Calculated properties

We ran r2SCAN+U on Cu2Ti3O8 (C2/m) and found that its shear modulus is 67 GPa and its Young's modulus is 175 GPa.
When 1T-platinum ditelluride is calculated with r2SCAN+D4, the volume is 25.1 Å³ per atom. As measured, PtTe2 (P-3m1) has a volume of 24.43 Å³/atom (diffraction).
When FeAsO₄ (ferric arsenate) (P1̄) is calculated with r2SCAN+U+rVV10, the volume is 13.0 Å³ per atom. Experimentally, FeAsO4 (P21/c) has a volume of 12.36 Å³/atom (diffraction).
When CaTi₂O₄ (Cmcm) is calculated with DFT (r2SCAN), the net magnetic moment is 0.00 μB per atom.
When BaAu₂GeSe₄ (I222) is calculated with hybrid DFT (HSE06), the theoretical least direct gap is 1.04 eV.
We ran DFT (r2SCAN) on half-Heusler MnIrSb and found that its formation energy is -0.39 eV per atom.
We ran a search for surface states (r2SCAN+rVV10) on monoclinic thallium indium disulfide and found that its theoretical part of the gap that surface states fill is 0.00 eV, its theoretical reach of filled surface states into the gap is 0.00 eV and its theoretical reach of empty surface states into the gap is 0.00 eV.
We ran DFT (r2SCAN) on the (131) SmCoGe₂ surface (Cmcm) (NM calculation) and found that its work function is 3.97 eV.
We ran DFT (r2SCAN) on the (201) SrPd₂Bi₂ surface (P4/nmm) and found that its work function is 3.68 eV.
When Pt4Ge2As3Se3 (P21) is calculated with DFT (r2SCAN), the formation energy is -0.56 eV per atom.
When Hg₂OCl₂ (P1̄) (scheme: MBD-FI, parts: layers) is calculated with HSE06+MBD-FI (on r2SCAN+D4's structures), the exfoliation energy in HSE06+MBD-FI is 13.1 meV/Å².
When KGd₂H₂S₂ (R3̄m) is calculated with DFT (r2SCAN), the formation energy is -1.51 eV per atom.
We ran r2SCAN+rVV10 on B2 cesium chloride and found that its bulk modulus is 21 GPa. Experiment gives it a bulk modulus of 18.2 GPa (CsCl type).
We ran DFT (r2SCAN) on Na₁₄Cd₃Sb₄O₂₀ (P1) and found that its theoretical band gap is 2.49 eV.
When Pb2HfO4 (P42/mbc) is calculated with hybrid DFT (HSE06), the volume is 18.2 Å³ per atom.
When ScHf₅C₆ (C2/m) is calculated with DFT (r2SCAN), the density is 11.17 g/cm³, the energy above competing phases is 23 meV/atom, the cohesive energy is 7.81 eV/atom and the states at Fermi level is 0.23 per eV per atom.
We ran DFT (r2SCAN) on Cu₃Fe₃Ga₂Te₈ (P4̄) (remark: the magnetic order is undecided) and found that its largest atomic moment is 3.37 μB, its magnetisation is 0.00 T, its size of the spin polarisation at Fermi level is 0.00 % and its lead of parallel spins over the best other order is -65 meV per magnetic atom.
When VW₃C₂ (Pc) is calculated with DFT (r2SCAN), the formation energy is -0.19 eV per atom.
We ran DFT (r2SCAN) on Rb₂In₃Re₅O₂₀ (C2/c) and found that its bulk modulus is 21 GPa.
We ran DFT (r2SCAN) on Os₅ZnAl₇ (I4mm) and found that its density is 11.22 g/cm³, its energy above competing phases is 71 meV/atom, its cohesive energy is 5.62 eV/atom and its states at Fermi level is 0.30 per eV per atom.
When CaB₂O₄ (calcium metaborate) (P6₃) is calculated with hybrid DFT (HSE06), the theoretical band gap is 7.84 eV.
We ran r2SCAN+rVV10 on Cs4Ta2Ni3Zn2As7 (Pm) and found that its formation energy is -0.53 eV per atom.
When N₃S₃F₃ (trithiazyl trifluoride) (R3̄) is calculated with hybrid DFT (HSE06), the theoretical least direct gap is 5.51 eV.
When ZrTe (zirconium monotelluride) (R3̄m) is calculated with DFT (r2SCAN), the formation energy is -1.00 eV per atom.
When InMo3Re3Te6Se2 (R3) is calculated with r2SCAN+rVV10, the bulk modulus is 54 GPa.
When Ca₇H₁₂Cl₂ (P6̄) is calculated with DFT (r2SCAN), the shear modulus is 37 GPa and the Young's modulus is 89 GPa.
We ran DFT (r2SCAN) on HfV₂₆ (Im3̄m) and found that its density is 6.61 g/cm³, its cohesive energy is 4.73 eV/atom and its states at Fermi level is 0.96 per eV per atom.
We ran r2SCAN+rVV10 on Y2C electride (R-3m) and found that its bulk modulus is 66 GPa.
We ran r2SCAN+U on NaNd₂FeO₆ (Cm) (remark: 4f moments left out) and found that its largest atomic moment is 3.16 μB and its magnetisation is 0.00 T.
When Ni12Zn4B (Im-3m) is calculated with DFT (r2SCAN), the density is 8.82 g/cm³, the energy above competing phases is 37 meV/atom, the cohesive energy is 4.12 eV/atom and the states at Fermi level is 0.82 per eV per atom.
We ran DFT (r2SCAN) on the (10-10) surface of Al3TaN4 (P63/mmc) and found that its work function is 3.20 eV.
When Th₃PaC₄ (C2/m) is calculated with r2SCAN+rVV10, the density is 10.98 g/cm³, the energy above competing phases is 0 meV/atom, the cohesive energy is 7.57 eV/atom and the states at Fermi level is 0.46 per eV per atom.